Computed values

When VPdAl2 (#123) is calculated with GGA-PBEsol, the ρ<sub>0λ</sub> averaged over transport directions is 11.52 10⁻¹⁶ Ω m², the bulk resistivity × MFP, basal plane is 12.45 10⁻¹⁶ Ω m², the ρ<sub>0</sub> × λ (∥ c) is 10.03 10⁻¹⁶ Ω m², the ν (Hill average) is 0.311, the polycrystalline longitudinal elastic wave velocity v<sub>l</sub> is 6.334 km s⁻¹ and the polycrystalline transverse sound velocity is 3.316 km s⁻¹.
We ran GGA-PBEsol on TaIrPtNi (Pmmm, #47) and found that its bulk modulus K is 295 GPa.
We ran MS-PBEl on Ti<sub>6</sub>C (Cmmm, #65) and found that its density of states within about 0.2 eV of the Fermi energy is 0.756 states/eV per atom.
When GaIn<sub>4</sub>As<sub>5</sub> (Cm, #8) is calculated with PET-MAD-S 1.6 (machine-learned potential), the E<sub>form</sub> is -0.38 eV atom⁻¹.
We ran DD-r²SCANH on GaAlAs<sub>2</sub> (Pmm2, #25) and found that its computed bandgap is 2.15 eV.
When Sc<sub>2</sub>TiN<sub>3</sub> (I4/mmm, #139) is calculated with r²SCAN+SOC, the computed bandgap is 0.00 eV.
When Pd<sub>2</sub>InF<sub>8</sub> (C2/m, #12) (-0.5% [010] uniaxial strain) is calculated with HISS, the mean atomic volume is 14.0 A^3/atom.
We ran MACE-MPA-0 (machine-learned potential) on Sc<sub>3</sub>PdAl<sub>3</sub>Si<sub>2</sub> (P-62m, #189) and found that its E<sub>form</sub> is -0.81 eV atom⁻¹.
We ran HSE06 on Bi<sub>3</sub>AlO (Pm-3m, #221) and found that its density of states within about 0.2 eV of the Fermi energy is 0.571 states/eV per atom.
We ran GGA-PBEsol on La2NiGa (R3m) and found that its C<sub>13</sub> is 20.84 GPa, its C<sub>33</sub> is 27.30 GPa, its C<sub>44</sub> is 33.13 GPa, its isotropically averaged Drude plasma energy is 3.565 eV, its basal-plane Drude plasma energy ħω_p is 3.518 eV and its c-axis Drude plasma frequency is 3.656 eV.
We ran LDA on Y2TaNbO8 (P2) (remark: doubtful: it includes the strain energy of another functional's geometry) and found that its E<sub>form</sub> is -3.63 eV atom⁻¹.
When BaPdCuGa (R3m, #160) (biaxial ε<sub>∥</sub> = -3%, (0001) plane) is calculated with TM, the mean atomic volume is 21.9 A^3/atom.
We ran GGA-PBEsol on Na2TlNbO4 (I-42m) and found that its mean atomic volume is 16.3 A^3/atom.
We ran PET-OMAD-S (machine-learned potential) on ScZrSnC (P-6m2, #187) and found that its bulk modulus K is 104 GPa.
We ran BEEF-vdW on InAu<sub>2</sub>Bi (Pmmn, #59) and found that its E<sub>form</sub> is -0.11 eV atom⁻¹.
We ran r²SCAN on Au3In (Pmmn) (at 9 GPa) and found that its mean atomic volume is 17.3 A^3/atom. When Au3In (Pmmn) at ambient pressure is measured, the volume is 17.98 Å³/atom (diffraction).
When MgBi2O6 (P-31m) is calculated with LDA, the computed lowest direct band-gap energy E<sub>dir</sub> is 0.354 eV. When MgBi2O6 (trirutile, P42/mnm) is measured, the band gap is 1.61 eV.
We ran WC on PtPdTe<sub>4</sub> (P-3m1, #164) (remark: doubtful: it includes the strain energy of another functional's geometry) and found that its E<sub>form</sub> is -0.38 eV atom⁻¹.
When RbAlBr6 (P1) is calculated with vdW-DF3-opt1, the mean atomic volume is 35.5 A^3/atom.
When BaSrB<sub>2</sub>O<sub>5</sub> (P1, #1) is calculated with r²SCAN, the frequency of the lowest Γ-point optical mode (negative values denote imaginary frequencies) is 87.78 cm-1, the average electronic part of the relative permittivity is 2.801 and the directionally averaged long-wavelength refractive index is 1.674.
When LuInNb2O8 (Cm) is calculated with AM05, the electron effective mass m* is 1.42 m0.
We ran PBEsol+SOC on GeCu<sub>2</sub>O<sub>4</sub> (Fddd, #70) (biaxial ε<sub>∥</sub> = +2%, (110) plane) and found that its largest on-site spin moment is 0.542 Bohr magnetons and its maximum on-site orbital magnetic moment (absolute value) is 0.035 Bohr magnetons. Measurements on unstrained GeCu2O4 (I41/amd) find an ordered moment of 0.89 μB (for Cu, 2 K, neutron powder diffraction).
When ZrIrCoAl (F-43m, #216) is calculated with HSE06, the C<sub>44</sub> is 108.9 GPa, the largest on-site spin moment is 1.615 Bohr magnetons, the ν (Hill average) is 0.287, the polycrystalline longitudinal elastic wave velocity v<sub>l</sub> is 5.470 km s⁻¹, the polycrystalline transverse sound velocity is 2.989 km s⁻¹ and the elastic Debye temperature θ<sub>D</sub> is 400.7 K.
When IrAlCu<sub>6</sub> (P4/mmm, #123) is calculated with r²SCAN+SOC, the E<sub>form</sub> is -0.06 eV atom⁻¹.
We ran HSE06 on TiGaAl<sub>2</sub> (I4/mmm, #139) and found that its mean atomic volume is 15.7 A^3/atom.
We ran rMS-RPBEl on Ca2IrRhN2 (Pmmm) and found that its density of states within about 0.2 eV of the Fermi energy is 0.381 states/eV per atom.
We ran BEEF-vdW on Si<sub>6</sub>CSn<sub>2</sub>Ge<sub>3</sub> (C2, #5) (remark: without LO-TO splitting) and found that its highest optical phonon frequency at Γ is 618 cm-1.
When RbBeBr<sub>3</sub> (Cmc2<sub>1</sub>, #36) is calculated with AM05 (remark: doubtful: it includes the strain energy of another functional's geometry), the E<sub>form</sub> is -1.39 eV atom⁻¹.
We ran r²SCAN on Sc<sub>2</sub>IrSn (P4/mmm, #123) and found that its ρ<sub>ph</sub>(300 K) in the ab plane is 32.89 μΩ-cm, its 300 K lattice-scattering resistivity along c is 24.64 μΩ-cm, its electron-phonon coupling strength λ is 0.386 and its electron MFP at 300 K is 5.682 nm.
We ran r²SCAN on Ta2TiMoP4 (P3m1) and found that its E<sub>form</sub> is -0.97 eV atom⁻¹.
When Ti<sub>2</sub>SiC (P4/mmm, #123) (-0.5% [100] uniaxial strain) is calculated with GGA-PBEsol, the mean atomic volume is 12.9 A^3/atom.
We ran HSE06+BSE on KAuO2 (Cmcm) (+0.75% biaxial strain in the (001) plane) and found that its E<sub>b</sub> (lowest direct exciton) is 2.293 eV.